Cd3SSeTe in P3m1, trigonal
functional: PW91
formation energy: -0.55 eV per atom

FeRu in P4/mmm
functional: r2SCAN+rVV10
remark: doubtful
lowest optical phonon frequency at Γ (imaginary shown as negative): 147.1 cm-1

violarite (FeNi2S4)
functional: GGA-PBEsol
unit cell dimension a: 9.244 Å
volumetric mass density: 5.070 g cm⁻³
average distance from each atom to its closest neighbor: 2.135 Å
experiment: a = 9.464 Å (cubic), density = 4.75 g/cm³ (violarite, calculated from X-ray cell)

Be3Cd4SeTe6 in Cm, monoclinic
functional: GGA-PBEsol
volumetric mass density: 5.678 g cm⁻³
average distance from each atom to its closest neighbor: 2.512 Å
unit cell dimension a: 14.16 Å
cell length b: 4.237 Å
c lattice constant: 12.96 Å
angle between the a and c axes of the conventional cell: 96.47 degrees

Cd4Mg3Te8Zn in I-4m2, tetragonal, at 0.5 GPa
functional: GGA-PBEsol
cell volume per atom: 32.7 Å³/atom

GeSi5C6 in P3m1, at 2 GPa
functional: GGA-PBE
unit cell dimension a: 3.111 Å
c lattice constant: 15.27 Å
volumetric mass density: 3.697 g cm⁻³
average distance from each atom to its closest neighbor: 1.897 Å
minimum distance from Ge to its nearest neighbors: 1.931 Å
maximum first-shell Ge–neighbour separation r_max: 1.996 Å

O9Tl2V4 in C2/m, monoclinic
functional: PBE+U
maximum spin magnetic moment on a single atom: 1.100 μB

Ti3IrSi4 in Pm, -0.5% biaxial strain in the (001) plane
functional: MACE-MPA-0 (machine-learned potential)
cell volume per atom: 14.2 Å³/atom

Cu3Te2 in P4mm, tetragonal
functional: GGA-PBE
calculated electronic band gap: 0.00 eV

theta-NTa, at 12 GPa
functional: r²SCAN
cell volume per atom: 10.5 Å³/atom
experiment: NTa (P-6m2) at ambient pressure: volume = 10.78 Å³/atom (diffraction)

HfMoNb2Si4 in Pmmm, orthorhombic, at 10 GPa
functional: r²SCAN
N(E) within ~0.2 eV of E_F: 0.482 states/eV per atom

AlCu2InO4 in P-3m1, trigonal
functional: AM05
electron band mass: 0.54 m_0

BN2Sc in R3, rhombohedral
functional: GGA-PBEsol
formation energy: -1.14 eV per atom

GaNbO4 in Cmmm, orthorhombic
functional: GGA-PBE
remark: without LO-TO splitting
highest phonon wavenumber at q = 0 (without LO–TO splitting): 772 cm-1

wurtzite InP in P63mc, hexagonal
functional: GW (G0W0 from PBE)
calculated lowest direct bandgap: 1.412 eV
experiment: InP (P63mc): band gap = 1.42 eV (nanostructure, 300 K, photoluminescence)

CO4Si in C2, monoclinic, at 2.5 GPa
functional: SevenNet-l3i5 (machine-learned potential)
cell volume per atom: 12.9 Å³/atom

bcc In
functional: GGA-PBE
N(E) within ~0.2 eV of E_F: 0.484 states/eV per atom
⟨v_F⟩: 14.20 10⁵ m/s
second-order elastic constant C11: 33.32 GPa
second-order elastic constant C12: 33.87 GPa
second-order elastic constant C44: 9.34 GPa

beta-quartz O2Si, +4.5% uniaxial strain along [1-100]
functional: r²SCAN
σ_uniaxial (tensile > 0): 6.423 GPa

W2MoGeSi5 in Cm, +1% biaxial strain in the (001) plane
functional: r²SCAN
maximum first-shell W–neighbour separation r_max: 2.688 Å
strain perpendicular to the (001) plane: -0.332 %

wurtzite BeTe in P63mc, hexagonal
functional: PET-MAD-S 1.6 (machine-learned potential)
cell volume per atom: 22.7 Å³/atom

C40 Si2Ta
functional: r²SCAN
cell volume per atom: 14.4 Å³/atom
experiment: volume = 14.47 Å³/atom (diffraction)

AuNaTe4 in P2/c, monoclinic
functional: GGA-PBEsol
formation energy: -0.23 eV per atom

MoNbS4 in P-6m2, hexagonal, +4.5% biaxial strain in the (0001) plane, other dimensions held
functional: GFN1-xTB (tight binding)
N(E) within ~0.2 eV of E_F: 0.799 states/eV per atom
strain energy per atom: 34.49 meV per atom
mean in-plane stress (negative in compression): 6.523 GPa

TiMo4Cr3N8 in P3m1, at 2 GPa
functional: LAK
calculated electronic band gap: 0.00 eV

HfO6Pb2Sn in P4/m, tetragonal, -0.75% biaxial strain in the (001) plane
functional: GGA-PBEsol
strain energy per atom: 1.509 meV per atom
mean in-plane stress (negative in compression): -2.230 GPa

Fe4Ge6Pb in I-42m, tetragonal
functional: GGA-PBE
unit cell dimension a: 6.197 Å
c lattice constant: 9.088 Å

L11 NiCu in R-3m
functional: EAM (force field)
remark: without LO-TO splitting
highest phonon wavenumber at q = 0 (without LO–TO splitting): 287 cm-1

CaCdF4 in P4/mmm, -1.6% biaxial strain in the (100) plane
functional: GGA-PBE
electron band mass: 0.51 m_0

InO3W in Pm-3m, cubic, +1.5% uniaxial strain along [001], other dimensions held
functional: GGA-PBEsol
lowest optical phonon frequency at Γ (imaginary shown as negative): 93.74 cm-1

HfTi3 in P63/mmc, hexagonal
functional: MACE-MPA-0 (machine-learned potential)
cell volume per atom: 18.4 Å³/atom

CeZr in R-3m, rhombohedral, +0.5% biaxial strain in the (0001) plane
functional: GGA-PBE
cell volume per atom: 25.6 Å³/atom

HfO4W in Pc, monoclinic, at 7.5 GPa
functional: GGA-PBEsol
cell volume per atom: 10.5 Å³/atom